DFT results

We ran vdW-DF3-opt1 on Na2LiMoO3F3 (space group R3) and found that its V/N is 12 A^3/atom.
When PdNb2Se6 (space group C2/m) is calculated with rVV10, the V/N is 23 A^3/atom.
We ran r2SCAN meta-GGA on ordered Hf0.5Ti0.5Zr2N (space group C2/m) and found that its V/N is 18 A^3/atom.
When Ni4Cu5 (space group I4/mmm) is calculated with MEAM (force field), the V/N is 11 A^3/atom.
Experimentally, ScPd2Ga (Fm-3m) has a volume of 15.97 Å³/atom (diffraction). We ran GGA-PBEsol on ScPd2Ga (space group Fm-3m) and found that its V/N is 16 A^3/atom.
We ran GGA-PBEsol on Fe4CoNi3B4 (space group Amm2) and found that its V/N is 9 A^3/atom.
We ran PET-MAD-S 1.6 (machine-learned potential) on YAu2Zn5 (space group C2/m) and found that its V/N is 18 A^3/atom.
We ran MACE-MPA-0 (machine-learned potential) on MgYPd5As2 (space group P4/mmm) and found that its V/N is 17 A^3/atom.
We ran r2SCAN meta-GGA on CaRuNiGa2 (space group I-4m2) and found that its V/N is 17 A^3/atom.
When La3ScCo4Ge2Si2 (space group I4mm) is calculated with GGA-PBEsol (remark: doubtful: it relaxed to a cell whose proportions differ from the given one's by over 8%), the V/N is 18 A^3/atom.
When Y3GaAl3N7 (space group Cm) is calculated with GGA-PBEsol, the V/N is 13 A^3/atom.
When RhPdAgIn (space group F-43m) is calculated with GGA-PBEsol, the V/N is 16 A^3/atom.
We ran DFT-LDA on Ni3AgAl2 (space group P4/mmm) and found that its V/N is 12 A^3/atom.
We ran r2SCAN meta-GGA on LaYSc8Ni10 (space group I4/mmm) and found that its V/N is 16 A^3/atom.
We ran vdW-DF-cx on Ti2Au (space group I4/mmm) and found that its V/N is 17 A^3/atom.
Measurements on Li2O (Fm-3m) find a volume of 8.18 Å³/atom (diffraction). We ran SevenNet-l3i5 (machine-learned potential) on Li2O (space group Fm-3m) and found that its V/N is 8 A^3/atom.